First-principles data

With optB88-vdW, we obtain for Li₂Al₂SeS₃ in C2, No. 5 a volume of 20.7 Å³ per atom.
Calculations on Ba₂SrCdS₄ in Cmmm, No. 65 with r2SCAN yield a volume of 29.2 Å³ per atom.
With r2SCAN, we obtain for ZrSH₂ in R3m, No. 160 a volume of 11.3 Å³ per atom.
Calculations on Li₂PbGeS₄ in I4̄2m, No. 121 with r2SCAN yield a volume of 20.9 Å³ per atom.
Calculations on HfSi5C6 in R3 (-1.5% biaxial strain in the (0001) plane) with CHGNet 0.3.0 (machine-learned potential) yield a volume of 10.9 Å³ per atom.
With r2SCAN, we obtain for KLaIn₂I₆ in R3, No. 146 a volume of 48.8 Å³ per atom.
Calculations on CsRbH₂Se₂ in P1, No. 1 with PBEsol yield a volume of 30.4 Å³ per atom.
Calculations on Ti₂Pt₂Ni₂InAl in P4̄m2, No. 115 (under uniaxial strain of -1% in the [001] direction) with SevenNet-0 (machine-learned potential) yield a volume of 15.0 Å³ per atom.
With vdW-DF-cx, we obtain for Cd3ZnS4 in Pmm2 a volume of 23.8 Å³ per atom.
With PET-MAD-S 1.6 (machine-learned potential), we obtain for TiPdGeSi in Pmn2₁, No. 31 a volume of 16.0 Å³ per atom.
Calculations on SnZnSe₂ in P6₃mc, No. 186 with rVV10 yield a volume of 27.8 Å³ per atom.
Experiment gives SrO (Fm-3m) a volume of 17.19 Å³/atom (298 K, diffraction). Calculations on B1 strontia with PET-OMat-S (machine-learned potential) yield a volume of 17.6 Å³ per atom.
With PET-MAD-S 1.6 (machine-learned potential), we obtain for NaLiAu₂Pb₂Te₄ in P2, No. 3 a volume of 31.0 Å³ per atom.
Calculations on TlSe-type InGaTe₂ with HISS+SOC yield a volume of 30.6 Å³ per atom.
Calculations on Au₅SiP in P4/mmm, No. 123 with PBEsol yield a volume of 17.3 Å³ per atom.
Calculations on CsBeBrCl₂ in Cc, No. 9 with r2SCAN yield a volume of 31.4 Å³ per atom.
Calculations on LuZnSn₂ in P4/nmm, No. 129 with PBEsol yield a volume of 21.6 Å³ per atom.
With rev-vdW-DF2, we obtain for Ta2TiSnS8 in P-1 a volume of 20.9 Å³ per atom.
With HSE06, we obtain for CsMgBeF5 in P1 a volume of 19.2 Å³ per atom.
Calculations on CaPtAl₂ in R3m, No. 160 with MS2 yield a volume of 21.3 Å³ per atom.
With r2SCAN, we obtain for K5ClI4 in Immm a volume of 41.9 Å³ per atom.
Measurements on NiSi (Pnma) find a volume of 12.15 Å³/atom (diffraction). Calculations on MnP-type NiSi in Pnma with rev-vdW-DF2 yield a volume of 12.1 Å³ per atom.
Calculations on In₂B₂P₃As in P4̄m2, No. 115 with OFR2 yield a volume of 18.3 Å³ per atom.
With PBEsol, we obtain for LaLuSe₃ in Pnma, No. 62 a volume of 26.4 Å³ per atom.